Simulation summary

When SnSiO4 (C2221, no. 20) (uniaxially strained by +2.4% along [100], zero transverse strain) is calculated with HSE06@PBE, the calculated smallest direct gap is 4.723 eV.

When tetragonal plumbous oxide (ε_biax = +2.25% in the (001) plane) is calculated with rev-vdW-DF2, the calculated smallest direct gap is 2.027 eV. Experimentally, unstrained PbO (P4/nmm) has a smallest direct gap of 2.84 eV (300 K, optical absorption).

When Ag2HCl (R-3m, no. 166) is calculated with GGA-PBEsol, the calculated smallest direct gap is 0.183 eV.

We ran HSE06@PBE on W2MoO9 (Cmmm, no. 65) (at 5 GPa) and found that its calculated smallest direct gap is 2.615 eV.

We ran GGA-PBEsol on Ba2ZrTiO6 (Pmm2, no. 25) (at 6 GPa) and found that its calculated smallest direct gap is 2.625 eV.

When Sc2YAl3O9 (Cmmm, no. 65) is calculated with GLLB-SC, the calculated smallest direct gap is 4.181 eV.

We ran HSE on GeSc4Te7 (P-3m1, no. 164) and found that its calculated smallest direct gap is 1.801 eV.

We ran PBE+D3 on perovskite magnesium metagermanate (Pnma, no. 62) (under uniaxial strain of +1.5% in the [001] direction) and found that its calculated smallest direct gap is 2.434 eV. Experiment gives unstrained MgGeO3 (Pbca) an optical gap of 5.68 eV (polycrystal, 295 K, diffuse reflectance).

We ran HSE06@PBE on TlGaSeTe (Fmmm, no. 69) (uniaxially strained by +2% along [100], zero transverse strain) and found that its calculated smallest direct gap is 0.923 eV.

When Y2ScAlN4 (R-3m, no. 166) (+1.5% biaxial (10-10) strain at constant perpendicular cell length) is calculated with HSE, the calculated smallest direct gap is 2.390 eV.

When BiAs3Se2Te4 (R3m, no. 160) is calculated with rev-vdW-DF2, the calculated smallest direct gap is 0.175 eV.

We ran PBE+U on ilmenite-type manganese metastannate and found that its calculated smallest direct gap is 1.057 eV.

We ran HSEsol on pyrite-type ZnSe2 (Pa-3) and found that its calculated smallest direct gap is 1.756 eV.

We ran WC on Y3Sc4GaN8 (Pmmm, no. 47) (under uniaxial strain of +2% in the [100] direction) (remark: doubtful: the gap is so narrow that the bands may be crossed or inverted) and found that its calculated smallest direct gap is 0.037 eV.

When LiCa2LuTi4O12 (I4/mmm, no. 139) (at 4 GPa) is calculated with B3LYP, the calculated smallest direct gap is 3.871 eV.

We ran TPSS on ScAlN2 (Pna21, no. 33) and found that its calculated smallest direct gap is 3.136 eV.

When tetragonal rutile tin(IV) oxide is calculated with GW (G0W0 from PBE), the calculated smallest direct gap is 2.732 eV. In the lab, it shows a band gap of 3.6 eV (bulk).

When NiAs-type magnesium telluride (ε_biax = +1% in the (10-10) plane) is calculated with GW (G0W0 from PBE), the calculated smallest direct gap is 3.016 eV. Experiment gives unstrained MgTe (zincblende, F-43m) a band gap of 3.4 eV (direct, low temperature).

When lead monoselenide (Fm-3m, no. 225) (in the unit cell of PbS) is calculated with optB88-vdW, the calculated smallest direct gap is 0.306 eV. As measured, unstrained PbSe (rocksalt, Fm-3m) has a smallest direct gap of 0.29 eV (300 K, direct).

We ran GGA-PBE on HfSnO4 (P-4m2, no. 115) (at 20 GPa) (remark: doubtful) and found that its calculated smallest direct gap is 2.405 eV.

We ran HSE on FeSi-type ruthenium monosilicide (P213, no. 198) (ε_biax = -0.75% in the (001) plane) (remark: doubtful: the step to a band edge, which was taken from another method's bands, may not hold here) and found that its calculated smallest direct gap is 0.843 eV. In experiments on unstrained RuSi (P213), the band gap is 0.26 eV (electrical transport).

When Y2ScInN4 (C2/m) (+1.2% uniaxial strain along [001]) is calculated with r2SCAN0, the calculated smallest direct gap is 3.474 eV.

When Ba2OTe (P3m1) (at 1.5 GPa) is calculated with PBEsol+D3, the calculated smallest direct gap is 0.973 eV. Experimentally, Ba2OTe (P4/nmm) at ambient pressure has an optical gap of 3.0 eV (approximate value).

We ran PBE+D3(BJ) on InGa2AlS4 (P3m1, no. 156) and found that its calculated smallest direct gap is 1.531 eV.

When CdSnSi2O6 (C2/c, no. 15) (+2.4% biaxial (001) strain at constant perpendicular cell length) is calculated with HSE06@PBE, the calculated smallest direct gap is 3.974 eV.

We ran GGA-PBE on chalcopyrite zinc germanium diphosphide (I-42d, no. 122) (ε_biax = -2% in the (001) plane) and found that its calculated smallest direct gap is 1.265 eV. In the lab, unstrained ZnGeP2 (chalcopyrite, I-42d) shows a smallest direct gap of 2.34 eV (298 K, at Gamma).

We ran LDA on LaYSc2O6 (I-42m, no. 121) and found that its calculated smallest direct gap is 3.216 eV.

We ran PBE+D3(BJ) on BiVC2 (P63mc) (remark: doubtful: the gap is so narrow that the bands may be crossed or inverted) and found that its calculated smallest direct gap is 0.446 eV.

When InGa7Se4S4 (Cm, no. 8) (uniaxially strained by +2% along [010], zero transverse strain) is calculated with PBE+D3(BJ), the calculated smallest direct gap is 0.875 eV.

We ran HSE06@PBE on CuAu-ordered GaAlAs2 (ε_biax = -1.5% in the (001) plane) and found that its calculated smallest direct gap is 1.666 eV.

We ran r²SCAN on La3Ti2N3O4 (I-4m2, no. 119) and found that its calculated smallest direct gap is 1.390 eV.

When GeSi2N4 (Pm) (at 1.5 GPa) is calculated with GLLB-SC, the calculated smallest direct gap is 5.948 eV.